DFT results

| compound | space group | case | functional | remark | result | experimental value |
|---|---|---|---|---|---|---|
| Pt<sub>4</sub>S<sub>7</sub>Se | - | 2D sheet | WC | doubtful | ionization potential (IP) 6.3 eV | - |
| Hf2ZrMoPb2 | Immm | (001) surface, 7.6 Å film | DFT-PBE | doubtful: it includes the strain energy of another functional's geometry | γ<sub>surf</sub> 0.5 J/m2 | - |
| tetragonal BiCuOTe(100) surface | P4/nmm, tetragonal | film 4.0 angstroms in thickness | PBE+D3(BJ) | doubtful | N(E) within ~0.2 eV of E<sub>F</sub> 0.112 states/eV per atom | - |
| Sc2AlN3 | Immm | neutral Al-on-Sc antisite, 30-atom cell | DFT-PBE | - | average nearest-neighbor outward relaxation at the defect site -0.075 Å; largest displacement magnitude among host-lattice atoms 0.085 Å | - |
| trigonal AlAsGaN(11-20) surface | P3m1, trigonal | film 3.6 angstroms in thickness | PET-MAD-S 1.6 (machine-learned potential) | - | γ<sub>surf</sub> 0.1 J/m2 | - |
| rhombohedral AlBNSb(11-20) surface | R3m, rhombohedral | film 10.2 angstroms in thickness | DFT (LDA) | - | workfunction 4.3 eV | - |
| orthorhombic Hf<sub>3</sub>O<sub>8</sub>Ti(001) surface | Immm, orthorhombic | film 10.1 angstroms in thickness | optB88-vdW | - | calculated min. direct gap 1.663 eV | - |
| gamma-NOTa(100) surface | - | film 18.6 angstroms in thickness | DFT-PBEsol | - | ionization potential (IP) 6.9 eV | - |
| perovskite KMgF3 | Pm-3m | - | DFT-PBEsol | - | lattice parameter along the a axis 3.991 Å; calculated density 3.144 g/cm3; average nearest-neighbour interatomic distance 2.161 Å; average distance from Mg to its 6 nearest neighbors 1.996 Å | a = 3.978 Å, density 3.188 g/cm³ (cubic perovskite, 293 K, X-ray density) |
| monoclinic AsSbSc<sub>2</sub>Se<sub>4</sub>Te<sub>2</sub> | Pm, monoclinic | - | r2SCAN+D3(BJ) | - | effective mass of electrons 0.52 mₑ | - |
| fluorite-type Al<sub>2</sub>Cu(111) surface | Fm-3m, cubic | film 16.5 angstroms in thickness | DFT (LDA) | - | workfunction 4.5 eV | - |
| tetragonal AlGaNi<sub>2</sub> | P4/mmm, tetragonal | - | DFT-PBE | - | lattice parameter along the a axis 4.091 Å; lattice parameter c 2.928 Å | - |
| AgO4I | I-42m | (110) surface, 3.7 Å film | DFT-PBE | - | average nearest-neighbour interatomic distance 1.882 Å; z<sub>max</sub> − z<sub>min</sub> of the slab's atomic positions 2.918 Å; shortest nearest-neighbor distance 1.797 Å | - |
| trigonal CaClF | P3m1, trigonal | 2D sheet, 1-layer slab | DFT (LDA) | doubtful | electron affinity (EA) 3.3 eV | - |
| orthorhombic CoF<sub>4</sub>Mn | Cmmm, orthorhombic | - | DFT (r2SCAN) | not the ground state | magnetic moment 1.3 μB/atom | - |
| rhombohedral MgAl<sub>2</sub>O<sub>4</sub> (magnesium aluminium oxide) | R3m, rhombohedral | tin at the aluminum position (4-fold site), 1/8 substitution | DFT (r2SCAN) | doubtful: it includes the strain energy of another functional's geometry | substitutional energy 5.3 eV | - |